In2Te5(I) by rVV10 → cell volume per atom 36 Å³ per atom; vs observed: In2Te5 (C2/c): volume = 35.19 Å³/atom (diffraction)
InAsO4 (Cmcm) by r²SCAN+rVV10 → effective mass of electrons 0.30 m₀
PtGe2 (Pnnm) by PET-OMat-S (machine-learned potential) → lowest zone-center optical phonon frequency (negative if imaginary) 62.62 cm⁻¹
Ti4Pt4In2BiSb (I-4) by AM05 → calculated bandgap energy 0.7 eV
Mg2TiRh4In (P4/mmm) by PET-OMat-S (machine-learned potential) → formation energy per atom -0.6 eV per atom
MnAuCsTe2 (Cmme) by r²SCANh (remark: not the ground state) → calculated bandgap energy 2.2 eV
ordered Y3Al0.5Ga0.5N (Fm-3m) by r2SCAN → lowest zone-center optical phonon frequency (negative if imaginary) 46.78 cm⁻¹
CuIn (Pmma) by HSE06 → cell volume per atom 18 Å³ per atom
Ta2PbO6 (C2/m) by r²SCAN+rVV10 → effective mass of electrons 0.98 m₀
ordered GaAs0.25P0.25Sb0.5 (I-4) by HSE06 (remark: without LO-TO splitting) → highest optical phonon frequency at Γ 345 cm⁻¹
CsRbPb2F6 (Pm) by TASK → calculated bandgap energy 6.0 eV
ScLuB2O6 (R-3) by PBEsol → formation energy per atom -3.1 eV per atom
Ga3CuSb2Te2 (P-4m2) by HSE06 → calculated bandgap energy 0.6 eV
OsNbLiSi (F-43m) by PBEsol → cell volume per atom 14 Å³ per atom
In4GaAs2Bi3 (R3m) by optB88-vdW → calculated bandgap energy 0.0 eV
ordered Mg0.5Zn0.5Hf0.25Zr1.75 (I4mm), +3% uniaxial strain along [001], other dimensions held by r2SCAN (remark: without LO-TO splitting) → highest optical phonon frequency at Γ 214 cm⁻¹